DFT results

| Formula | Symmetry | System | experiment | Theory | Remark | Result |
|---|---|---|---|---|---|---|
| K2RuBr6 | C2/m | - | - | BLYP | - | density of states N(E) averaged over approximately EF ± 0.2 eV 0.659 states/eV per atom; spin polarization P close to the Fermi level -99.99 %; largest atomic spin magnetic moment 1.290 Bohr magnetons |
| orthorhombic digallium pentatelluride | Cmc21 | 2D slab, 2 layers | Ga2Te5 (I4/m): smallest direct gap = 1.36 eV (film, optical absorption corrected for scattering) | HSE06+D3 | - | computed energy band gap 1.39 eV |
| orthorhombic YLi | Cmmm | - | - | DFT-PBEsol | doubtful: the cell and its end members may not have kept one structure | mixing energy relative to Li and Y in the P63/mmc structure 153.6 meV/atom |
| (11-20)-oriented hexagonal PbZr2C surface | P63/mmc | 5.1 Å film | - | vdW-DF | doubtful: it includes the strain energy of another functional's geometry | surface energy per unit area 1.74 J/m2 |
| (11-20)-oriented hexagonal La2RbCsO4 surface | P-6m2 | 3.7 Å film | - | DFT-HSE06 | - | surface energy per unit area 0.47 J/m2 |
| monoclinic Cu4Au2Pt3 | C2/m | Pt_{Cu}[0] defect (next to 3 Au, 3 Cu and 6 Pt), 36-atom cell, from the pure elements | - | PET-OMat-S (machine-learned potential) | - | E_form 0.15 eV |
| tetragonal CuNpPO | P4/nmm | V_{Np}[0] defect, 32-atom cell, from the pure elements | - | DFT-PBEsol | - | E_form 4.22 eV |
| Zr4Ru | I4/m | (100) surface, 11.7 Å film | - | rev-vdW-DF2 | doubtful: it includes the strain energy of another functional's geometry | surface energy per unit area 2.12 J/m2 |
| Na2SiTeO6 | R3 | neutral Te vacancy, 40-atom cell | - | DFT-PBEsol | - | largest atomic spin magnetic moment 0.686 Bohr magnetons |
| monoclinic Mo2TiHfN2 | Pm | V_{Hf}[0] defect, 24-atom cell | - | r²SCAN+SOC | - | density of states N(E) averaged over approximately EF ± 0.4 eV 0.400 states/eV per atom |
| In3Zr3Sc | - | film with its surfaces parallel to the (0001) planes, about 12 Å thick (on the ordered crystal's own axes), with Ga for the outermost In | - | DFT-r2SCAN | - | density of states N(E) averaged over approximately EF ± 0.2 eV 0.802 states/eV per atom |
| monoclinic GaIrSr2O6 | C2/m | O_{i}[0] defect, 30-atom cell | - | vdW-DF2 | - | density of states N(E) averaged over approximately EF ± 0.4 eV 0.490 states/eV per atom; spin polarization P close to the Fermi level -15.94 %; net spin magnetisation per cell 3.742 Bohr magnetons; largest atomic spin magnetic moment 0.699 Bohr magnetons |
| orthorhombic tungsten diphosphide | Cmc21 | Cu_{W} defect, 1 in 12 | - | SOGGA | doubtful: it includes the strain energy of another functional's geometry | substitution energy 2.69 eV |
| trigonal NbTi4ZrN6 | P3m1 | - | - | DFT-HSE06 | - | density of states N(E) averaged over approximately EF ± 0.4 eV 0.329 states/eV per atom |
| orthorhombic ordered MgS0.2Se0.8 | Immm | - | - | DFT-r2SCAN | - | harmonic mean of the directional hole effective masses 0.605 m_0 |
| MnFe2Pt8 | C2/m | (001) surface, 11.8 Å film | - | vdW-DF2 | doubtful: it includes the strain energy of another functional's geometry | surface energy per unit area 1.25 J/m2 |
| rhombohedral Cu2NiBa | R3m | - | - | SevenNet-0 (machine-learned potential) | - | cell volume per atom 21.4 Å³ per atom |
| tetragonal Ga2In3As3Sb2 | I-4m2 | V_{In}[0] defect (next to 4 As), 30-atom cell | - | DFT-r2SCAN | - | computed ε(lowest unoccupied) − ε(highest occupied) 0.000 eV |
| (11-20)-oriented hexagonal InHf4MgN2 surface | P-6m2 | 6.4 Å film | - | DFT-PBEsol | - | workfunction 3.35 eV |
| phi-In2Ag | I4/mcm | Mo_{In} defect, 1 in 16 | - | DFT-PBEsol | - | substitution energy 2.60 eV |
| (110)-oriented cubic PtMoVTi surface | F-43m | 6.5 Å film | - | DFT-PBEsol | - | density of states N(E) averaged over approximately EF ± 0.2 eV 1.032 states/eV per atom |
| cubic InAgAuCa | F-43m | - | - | SG4 | - | density of states N(E) averaged over approximately EF ± 0.2 eV 0.394 states/eV per atom; avg. Fermi velocity vF 8.811 10⁵ m/s; isotropic shear modulus μ (Hill approximation) 22.14 GPa; VRH-averaged elastic modulus E 60.26 GPa; elastic stiffness coefficient c11 88.35 GPa; elastic stiffness coefficient c12 64.31 GPa |
| In2PAs | P4/mmm | (110) surface, 13.9 Å film | - | mBEEF | - | workfunction 4.86 eV |
| ZnGeO3 | Pnma | S substituting for O (4-fold site), 1 in 24 | - | SevenNet-l3i5 (machine-learned potential) | - | substitution energy 3.06 eV |